Simulation summary

thortveitite (Sc2Si2O7) (C2/m), -2% biaxial strain in the (001) plane by GGA-PBE -> lattice constant a 6.429 Å, unit-cell parameter b 8.416 Å, lattice parameter c 4.818 Å, ρ 3.364 g/cc, average nearest-neighbor distance ⟨dNN⟩ 1.716 Å, smallest first-neighbour distance of scandium 2.076 Å [expt.: Sc2Si2O7 (C2/m): a = 6.503, b = 8.498, c = 4.682 Å (structure refinement, on the paper's own axes); unstrained Sc2Si2O7 (thortveitite, C2/m): density 3.3 g/cm³]
cubic perovskite PbTiO3 by GGA-PBEsol -> lattice constant a 3.923 Å, ρ 8.333 g/cc, average nearest-neighbor distance ⟨dNN⟩ 2.124 Å [expt.: a = 3.964 Å (cubic perovskite, cubic phase); PbTiO3 (tetragonal, P4mm): density 7.999 g/cm³ (single crystal)]
LaAl2Ge2 (#164) by GGA-PBEsol -> lattice constant a 4.281 Å, lattice parameter c 6.929 Å, ρ 5.105 g/cc, average nearest-neighbor distance ⟨dNN⟩ 2.662 Å [expt.: a = 4.297, c = 7.013 Å (diffraction)]
CdZnO2 (#156) by GGA-PBEsol -> lattice constant a 3.373 Å, lattice parameter c 5.630 Å, ρ 6.279 g/cc, average nearest-neighbor distance ⟨dNN⟩ 2.015 Å
Mn3RuGe4 (#146), at 4 GPa by GGA-PBE -> lattice constant a 6.747 Å, lattice parameter c 8.255 Å, ρ 8.517 g/cc, average nearest-neighbor distance ⟨dNN⟩ 2.435 Å, Ru-site bond length averaged over the 13 nearest neighbours 2.745 Å
Ru2GeSi (#4), ε_[100] = +3%, uniaxial by GGA-PBEsol -> lattice constant a 4.898 Å, unit-cell parameter b 4.711 Å, lattice parameter c 4.724 Å, ρ 9.229 g/cc, average nearest-neighbor distance ⟨dNN⟩ 2.411 Å, smallest first-neighbour distance of germanium 2.435 Å
VTaSe4 (#65) by GGA-PBE -> lattice constant a 8.665 Å, unit-cell parameter b 8.858 Å, lattice parameter c 3.572 Å, ρ 6.636 g/cc, average nearest-neighbor distance ⟨dNN⟩ 2.515 Å, smallest first-neighbour distance of vanadium 2.477 Å
NdCoSi4 (Cmmm) by GGA-PBE -> lattice constant a 10.48 Å, unit-cell parameter b 11.22 Å, lattice parameter c 3.626 Å
CsFe2SiAs (#107), antiferromagnetic order between adjacent (001) planes by GGA-PBEsol -> lattice constant a 3.670 Å, ρ 5.531 g/cc, average nearest-neighbor distance ⟨dNN⟩ 2.552 Å
AlBN2 (P3m1), +2% biaxial strain in the (0001) plane by GGA-PBEsol -> lattice constant a 2.908 Å, lattice parameter c 4.631 Å, ρ 3.222 g/cc, average nearest-neighbor distance ⟨dNN⟩ 1.652 Å, smallest first-neighbour distance of aluminum 1.818 Å, first-shell Al bond distance (max.) 1.892 Å
Sr2LaNbO6 (#25), -3% isotropic strain within the (001) plane by GGA-PBEsol -> lattice constant a 3.873 Å, unit-cell parameter b 7.597 Å, lattice parameter c 5.661 Å, ρ 5.015 g/cc, average nearest-neighbor distance ⟨dNN⟩ 2.083 Å, smallest first-neighbour distance of oxygen 1.857 Å
Zn2SnGeO6 (#12), ε_[001] = -1%, uniaxial by r²SCAN -> lattice constant a 11.54 Å, unit-cell parameter b 3.107 Å, lattice parameter c 6.521 Å, ρ 6.124 g/cc, average nearest-neighbor distance ⟨dNN⟩ 1.910 Å, smallest first-neighbour distance of germanium 1.842 Å
InGa3N4 (P-43m) by GGA-PBE -> lattice constant a 4.671 Å, ρ 6.193 g/cc, average nearest-neighbor distance ⟨dNN⟩ 2.006 Å
ScInN2 (#156) by GGA-PBE -> lattice constant a 3.565 Å, lattice parameter c 5.558 Å, ρ 5.097 g/cc, average nearest-neighbor distance ⟨dNN⟩ 2.132 Å, smallest first-neighbour distance of scandium 2.111 Å, first-shell Sc bond distance (max.) 2.128 Å
CaCu5-type LaNi5 by GGA-PBEsol -> lattice constant a 4.914 Å, lattice parameter c 3.918 Å, ρ 8.761 g/cc, average nearest-neighbor distance ⟨dNN⟩ 2.489 Å, smallest first-neighbour distance of nickel 2.419 Å, first-shell Ni bond distance (max.) 2.457 Å [expt.: a = 5.016, c = 3.982 Å (powder, Debye-Scherrer X-ray diffraction), density 8.3 g/cm³ (298 K, as-cast)]
Mn3SnN (R-3m), +0.8% biaxial strain in the (0001) plane by GGA-PBE -> lattice constant a 5.600 Å, lattice parameter c 7.043 Å, ρ 7.748 g/cc, average nearest-neighbor distance ⟨dNN⟩ 2.158 Å, smallest first-neighbour distance of nitrogen 1.998 Å, first-shell N bond distance (max.) 1.998 Å